Benchmark for Na6Cu9(PO4)8 (P-1)

### Volume
| source | value | notes |
|---|---|---|
| expt. | 11.40 Å³/atom | diffraction |
| r2SCAN | 11.4 Å³/atom | calculated |
| r2SCAN+U | 11.38 Å³/atom | calculated |